DFT results

| crystal | space group | case | experiment | functional | cell volume per atom [Å^3/atom] |
|---|---|---|---|---|---|
| Na₃TaS₂Se₂ | Fmm2 | - | - | PET-OMAD-S (machine-learned potential) | 24.0 |
| Cs2CaTeS | Ima2 | - | - | PET-OMat-S (machine-learned potential) | 45.2 |
| Pb3Cd2S2Se3 | R3m | - | - | vdW-DF3-opt1 | 25.0 |
| CaZrPbO₅ | P-1 | - | - | SevenNet-l3i5 (machine-learned potential) | 14.7 |
| Nb₂VMo | F-43m | - | - | DFT-PBEsol | 15.7 |
| NaBiOTe | P4/nmm | - | - | HISS+SOC | 22.2 |
| Ga4BAs5 | I-4m2 | -2% uniaxial strain along [100] | - | CHGNet 0.3.0 (machine-learned potential) | 21.1 |
| rock-salt NaCl | Fm-3m | - | volume 22.42 Å³/atom (295 K, diffraction) | DFT-PBEsol | 22.1 |
| MoCr7 | I4/mmm | +2% biaxial strain in the (001) plane | - | DFT-HSE06 | 12.1 |
| SnGeSSe₃ | P3m1 | - | - | optB88-vdW | 24.7 |
| CsIO₃ | Pmn2₁ | - | CsIO3 (R3m): volume 20.37 Å³/atom (296 K, diffraction) | DFT-r2SCAN | 20.6 |
| Hg₃STe₂ | P3m1 | - | - | DFT-r2SCAN | 32.2 |
| SnGe₃C₂ | P3m1 | biaxial ε_∥ = +1.6%, (0001) plane | - | DFT-PBEsol | 17.3 |
| TiPdAl | P6₃/mmc | biaxial ε_∥ = -1%, (0001) plane | - | DFT-PBEsol | 14.8 |
| B2 NiAl | Pm-3m | +2% uniaxial strain along [110] | unstrained NiAl (Pm-3m): volume 11.96 Å³/atom (diffraction) | DFT-PBEsol | 11.8 |
| TiVTaC₃ | Imm2 | - | - | SevenNet-l3i5 (machine-learned potential) | 10.2 |
| ScTiCu₄Al₂ | P4/mmm | - | - | DFT (LDA) | 13.3 |
| As2SeSCl2 | Pm | - | - | r2SCAN+D3(BJ) | 24.0 |
| Si₄C₃Ge | P-43m | biaxial ε_∥ = +1.5%, (001) plane | - | DFT-r2SCAN | 12.9 |
| La₄Pt₄I₃Br | Cm | - | - | rVV10 | 32.6 |
| La₂Ni₂GeP | P-6m2 | - | - | HISS | 20.0 |
| CdGePAs | I2₁2₁2₁ | - | - | DFT-PBEsol | 23.5 |
| Ca₂NI | P6₃/mmc | - | - | r2SCAN+D3(BJ)-ATM | 22.4 |
| TaAg₂ | Cmcm | - | - | EAM (force field) | 17.7 |